Calculations on Cl substituting for F in MnTiF6 in Fm-3m (1 in 24) with DD-RSH-CAM yield a computed widest gap near the Fermi level of 7.274 eV, a computed gap between filled and empty levels of 7.274 eV, a net spin moment of the cell of 20 μB and a largest spin moment on one atom of 4.552 μB. With PBEsol+D3(BJ), we obtain for a neutral In-site vacancy (6-fold site) in ordered Cd0.5Zn0.5In2O4 in C2/m, monoclinic (cell size N_atoms = 28) a computed widest gap near the Fermi level of 0.335 eV and a computed gap between filled and empty levels of 0.000 eV. With HSE, we obtain for a sheet of Ca2MnI6 a computed widest gap near the Fermi level of 4.326 eV, a computed gap between filled and empty levels of 4.326 eV and a largest spin moment on one atom of 4.726 μB. Calculations on a Ge substitutional on As (next to 4 Al) in ordered Ga0.25Al0.75P0.25As0.75 in Amm2, orthorhombic (1 of 18 replaced) with GGA-PBEsol (remark: doubtful: it relaxed to a cell whose proportions differ from the given one's by over 8%) yield a computed widest gap near the Fermi level of 0.925 eV and a computed gap between filled and empty levels of 0.000 eV. With RS-DDH, we obtain for Te substituting for Br in NaHClBr in Cm (1 in 9) (remark: doubtful) a computed widest gap near the Fermi level of 3.574 eV. Calculations on a Fe substitutional on Ni in cubic perovskite NiRbF3 (1 of 6 replaced) with HSE yield a computed widest gap near the Fermi level of 2.851 eV, a computed gap between filled and empty levels of 2.670 eV, a net spin moment of the cell of 2 μB and a largest spin moment on one atom of 3.704 μB. Experimentally, Sn2Gd2O7 (Fd-3m) has a band gap of 4.9 eV (experimental value quoted from Pei et al.). With GAM, we obtain for pyrochlore Sn2Gd2O7 a computed widest gap near the Fermi level of 2.402 eV and a computed gap between filled and empty levels of 2.402 eV. As measured, Ag2CO3 (P21/m) has an optical gap of 2.36 eV (from a Tauc plot for an indirect gap, at an unstated temperature, by diffuse reflectance, on a powder). Calculations on a Se substitutional on C in monoclinic Ag2CO3 (x_Se = 12.5%) with DD-r²SCANH yield a computed widest gap near the Fermi level of 2.928 eV and a computed gap between filled and empty levels of 2.928 eV. With HSE, we obtain for a P substitutional on S (site 6 of 8) in ordered Mg0.375Cd0.25Zn0.375S in Pm, monoclinic (1 of 16 replaced) (remark: doubtful: a missing or small moment may come from starting with too little spin, or none) a computed widest gap near the Fermi level of 2.567 eV, a computed gap between filled and empty levels of 0.000 eV, a net spin moment of the cell of 0.000 μB and a largest spin moment on one atom of 0.000 μB. Calculations on Sc8S4AsSe7 in C2, monoclinic (large pair separation) with HSE yield a computed widest gap near the Fermi level of 0.465 eV and a computed gap between filled and empty levels of 0.000 eV. With rVV10, we obtain for Ta substituting for W (next to 6 Se) in W3MoS2Se6 in Cm (1 in 6) a computed widest gap near the Fermi level of 0.701 eV and a computed gap between filled and empty levels of 0.000 eV. Calculations on neutral interstitial S in Ga2STe2 in Imm2, orthorhombic (cell size N_atoms = 35) with HSE yield a computed widest gap near the Fermi level of 2.038 eV and a computed gap between filled and empty levels of 2.038 eV. Calculations on a neutral Li-site vacancy (site 1 of 2) in InAgLi2Cl6 in R3, rhombohedral (cell size N_atoms = 30) with r²SCAN yield a computed widest gap near the Fermi level of 2.699 eV and a computed gap between filled and empty levels of 0.000 eV. With HSE, we obtain for an Al substitutional on Cd (site 2 of 3) in ordered Cd0.5Zn0.5Te in C2, monoclinic (1 of 9 replaced) a computed widest gap near the Fermi level of 1.587 eV and a computed gap between filled and empty levels of 0.000 eV. In the lab, undoped AlN (P63mc) shows a band gap of 6.23 eV (300 K). Calculations on a Li substitutional on Al in wurtzite AlN (1 of 36 replaced) with N12 yield a computed widest gap near the Fermi level of 3.689 eV and a computed gap between filled and empty levels of 0.000 eV. With OFR2, we obtain for ordered Ba0.5Sr0.5CuSF in P4mm, tetragonal a computed widest gap near the Fermi level of 1.742 eV and a computed gap between filled and empty levels of 1.742 eV. With r²SCANh, we obtain for a Pb substitutional on Sn in SnSrF6 in P312, trigonal (1 of 6 replaced) a computed widest gap near the Fermi level of 6.240 eV and a computed gap between filled and empty levels of 6.240 eV. With BEEF-vdW, we obtain for a neutral Cd-site vacancy in ordered Mg0.25Cd0.25Zn0.5O in Cmmm, orthorhombic (cell size N_atoms = 32) a computed widest gap near the Fermi level of 1.273 eV and a computed gap between filled and empty levels of 0.000 eV. Calculations on a Mn substitutional on Cd in CdCu2GeTe4 in I-42m, tetragonal (1 of 5 replaced) with HSE06+SOC yield a computed widest gap near the Fermi level of 0.594 eV, a computed gap between filled and empty levels of 0.594 eV, a net spin moment of the cell of 4.996 μB, a largest spin moment on one atom of 4.476 μB and a largest orbital moment on one atom, in size of 0.018 μB. With HSE, we obtain for Br substituting for O (2-fold site) in BaSi4O9 in P-6c2 (1 in 18) a computed widest gap near the Fermi level of 2.236 eV, a computed gap between filled and empty levels of 2.112 eV, a net spin moment of the cell of 1 μB and a largest spin moment on one atom of 0.098 μB. Calculations on Hg substituting for Zn (site 1 of 3) in Mg2Zn5O7 in Imm2 (1 in 10) with SCAN+rVV10 yield a computed widest gap near the Fermi level of 1.008 eV and a computed gap between filled and empty levels of 1.008 eV. Calculations on NbVO5 in Pnma with OFR2 yield a computed widest gap near the Fermi level of 2.021 eV and a computed gap between filled and empty levels of 2.021 eV. Experiment gives undoped V2Ba3O8 (R-3m) a band gap of 3.57 eV (powder, UV-vis diffuse reflectance). With HSE, we obtain for a H substitutional on O (5-fold site) in palmierite-type V2Ba3O8 (1 of 16 replaced) a computed widest gap near the Fermi level of 2.751 eV, a computed gap between filled and empty levels of 2.751 eV, a net spin moment of the cell of 1 μB and a largest spin moment on one atom of 0.703 μB. Calculations on a two-dimensional crystal of ordered Hf0.75Ti0.25Se2 with r²SCAN yield a computed widest gap near the Fermi level of 0.432 eV and a computed gap between filled and empty levels of 0.432 eV.